Simulation summary

SnC₂O₆ (space group C2, #5) / MACE-MPA-0 (machine-learned potential) (remark: without LO-TO splitting) / top optical phonon: 1037 cm-1
CuGaS₂ (space group R3̄m, #166) / DFT-LDA (remark: without LO-TO splitting) / top optical phonon: 289 cm-1; vs observed: CuGaS2 (chalcopyrite, I-42d): highest zone-centre phonon = 372 cm⁻¹ (Raman spectroscopy)
MgZnSe₂ (space group P3m1, #156) / DFT (PBEsol) (remark: without LO-TO splitting) / top optical phonon: 292 cm-1
Li₂PdSe₂ (space group Immm, #71) / r2SCAN meta-GGA (remark: without LO-TO splitting) / top optical phonon: 421 cm-1
MgCuW₂O₈ (space group P2, #3) / CHGNet 0.3.0 (machine-learned potential) (remark: without LO-TO splitting) / top optical phonon: 771 cm-1
wurtzite GaSb (space group P63mc), +2.4% uniaxial strain along [11-20], other dimensions held / r2SCAN meta-GGA (remark: without LO-TO splitting) / top optical phonon: 221 cm-1; vs observed: GaSb (F-43m): highest zone-centre phonon = 226 cm⁻¹ (by Raman scattering, on a bulk sample)
Fe₂CoPt₅Ni₂ (space group P4mm, #99) / PET-OMat-S (machine-learned potential) (remark: without LO-TO splitting) / top optical phonon: 246 cm-1
Cd₂ZnTe₃ (space group I4̄m2, #119), -2% [001] uniaxial strain / bond-order (force field) (remark: without LO-TO splitting) / top optical phonon: 236 cm-1
ZnLiAl (space group P4mm, #99) / PET-MAD-S 1.6 (machine-learned potential) (remark: without LO-TO splitting) / top optical phonon: 362 cm-1
BaPbHf2O6 (space group P4/mmm) / DFT-LDA (remark: without LO-TO splitting) / top optical phonon: 786 cm-1
InGa₄AlN₆ (space group P3m1, #156) / PET-MAD-S 1.6 (machine-learned potential) (remark: without LO-TO splitting) / top optical phonon: 773 cm-1
BaSrHf₂O₆ (space group Fm3̄m, #225) / DFT-LDA (remark: without LO-TO splitting) / top optical phonon: 866 cm-1
Li2ClBr (space group P3m1) / revPBE+D3(BJ) (remark: without LO-TO splitting) / top optical phonon: 395 cm-1
CsLiClI (space group R3m, #160) / PET-OMAD-S (machine-learned potential) (remark: without LO-TO splitting) / top optical phonon: 245 cm-1
Ga₂AlN₃ (space group P3m1, #156) / DFT-LDA (remark: without LO-TO splitting) / top optical phonon: 763 cm-1
orthorhombic RuB₂, -1.6% [100] uniaxial strain / DFT (PBEsol) (remark: without LO-TO splitting) / top optical phonon: 849 cm-1